DFT results

Crystal, Space group, System, Method, Calculated band gap [eV], experimental value
strontium copper gallium silicide (SrCuGaSi₂), "I4̄m2, #119", "(100) slab, 6.4 Å thick layer", r2SCAN, 0.00, -
ordered PbSe₀.₅Te₀.₅, "P4/nmm, #129", -, r2SCAN, 0.70, "PbSe0.5Te0.5 (alloy, Fm-3m): band gap 0.3 eV (300 K, optical gap)"
PoHgSe2, C2/m, "sheet, 1 layer", HSE06+D3, 2.24, -
Co4Ni2Al9, R3, -, BEEF-vdW, 0.00, -
Cd₂GeSiP₄, "I4̄, #82", -, DD-RSH-CAM, 2.00, -
AgCuAu2Sn2, Immm, "(100) surface, 4.0 Å film", WC, 0.00, -
AlB₂PAs₂, "Imm2, #44", -, r2SCAN, 0.96, -
CdBaPCl, "R3m, #160", -, MVS, 2.17, -
magnesium bismuth nitride (Mg₂BiN), "R3̄m, #166", "(112̄0) slab, 8.2 Å thick layer", HSE06, 0.00, -
PdRb₂Cl₃I(110) slab, "Amm2, #38", 6.2 Å thick layer, sX-LDA, 2.40, -
SrHgO2, -, "(11-20) film, about 12 Å thick, with Mg for the outermost Hg", HSEsol, 3.47, -
intermetallic Pd₇In, -, "film, in (100) orientation,, approximately 8 Å thick", HISS, 0.00, -